Simulation summary

* Ta2WN3 [Amm2, No. 38]: OFR2 density of states N(E) averaged over approximately E_F ± 0.2 eV 0.357 states/eV per atom
* BaZn2Sn3 [P6/mmm, No. 191]: HSE06 (remark: doubtful: the k-mesh, or the interpolation on it, may be too coarse) density of states N(E) averaged over approximately E_F ± 0.2 eV 0.383 states/eV per atom
* RuRhPt2Al4 [P4mm, No. 99]: r²SCAN+SOC density of states N(E) averaged over approximately E_F ± 0.2 eV 0.274 states/eV per atom
* Mo2Al2C [P63/mmc]: HSE06 density of states N(E) averaged over approximately E_F ± 0.2 eV 0.244 states/eV per atom
* Cu2SiTe3 [Imm2, No. 44]: MS1 density of states N(E) averaged over approximately E_F ± 0.2 eV 0.116 states/eV per atom
* PtRh2Cd [Cmmm, No. 65]: PBEsol density of states N(E) averaged over approximately E_F ± 0.2 eV 1.025 states/eV per atom, avg. Fermi velocity v_F 3.981 10⁵ m/s, G_H 86.93 GPa, polycrystalline Young's modulus (Hill) 231.0 GPa, Poisson's ratio (Voigt–Reuss–Hill average) 0.329, polycrystalline longitudinal sound velocity 4.889 km/s
* Mo2MnVPt4 [Cmmm, No. 65], on the lattice of Ta2MnVPt4: PBEsol density of states N(E) averaged over approximately E_F ± 0.2 eV 0.828 states/eV per atom, near-E_F spin polarization 8.51 %, maximum atom-resolved spin moment 3.045 μB
* Zr2InSn [P4/mmm, No. 123]: r²SCAN+SOC density of states N(E) averaged over approximately E_F ± 0.2 eV 0.483 states/eV per atom, avg. Fermi velocity v_F 5.583 10⁵ m/s
* rhombohedral LaCuO3, -2.4% uniaxial strain along [0001]: HSE06 density of states N(E) averaged over approximately E_F ± 0.2 eV 0.192 states/eV per atom
* Ni4TeS3 [Pm, No. 6]: optB86b-vdW density of states N(E) averaged over approximately E_F ± 0.2 eV 0.730 states/eV per atom
* La2InGe [Fm-3m, No. 225]: r²SCAN density of states N(E) averaged over approximately E_F ± 0.2 eV 0.729 states/eV per atom, avg. Fermi velocity v_F 4.421 10⁵ m/s, unscreened plasma energy averaged over polarisation directions 4.170 eV, ⟨ρλ⟩ (orientational average) 18.35 10⁻¹⁶ Ω m²
* alpha-tin, +2.4% biaxial strain in the (001) plane, other dimensions held: r²SCAN density of states N(E) averaged over approximately E_F ± 0.2 eV 0.051 states/eV per atom, strain energy 11.66 meV atom⁻¹, average in-plane stress (σ_xx + σ_yy)/2 (tensile > 0) 2.070 GPa
* Sr2CuZnO4 [P4/mmm, No. 123], +2% biaxial strain in the (001) plane, other dimensions held: HSE06 density of states N(E) averaged over approximately E_F ± 0.2 eV 0.073 states/eV per atom, strain energy 8.466 meV atom⁻¹, average in-plane stress (σ_xx + σ_yy)/2 (tensile > 0) 4.010 GPa
* Ti4NbCu3 [P4/mmm]: HSE06 density of states N(E) averaged over approximately E_F ± 0.2 eV 0.588 states/eV per atom, near-E_F spin polarization -11.46 %, maximum atom-resolved spin moment 0.998 μB
* TiTaNi2Al4 [Pmm2, No. 25], -1% uniaxial strain along [001]: HSE06 density of states N(E) averaged over approximately E_F ± 0.2 eV 0.366 states/eV per atom, strain energy 0.861 meV atom⁻¹, uniaxial stress (+ tensile, − compressive) -2.119 GPa
* Mn3Pt [Pm-3m, No. 221], +3% biaxial strain in the (110) plane: PBEsol (remark: doubtful) density of states N(E) averaged over approximately E_F ± 0.2 eV 0.657 states/eV per atom, avg. Fermi velocity v_F 3.623 10⁵ m/s, near-E_F spin polarization -15.40 %, maximum atom-resolved spin moment 2.785 μB, strain energy -129.2 meV atom⁻¹, average in-plane stress (σ_xx + σ_yy)/2 (tensile > 0) 5.813 GPa; vs expt.: Mn3Pt (Pm-3m): ordered moment 3 μB (for Mn, give or take 0.3, at 77 K, by neutron diffraction, on a powder)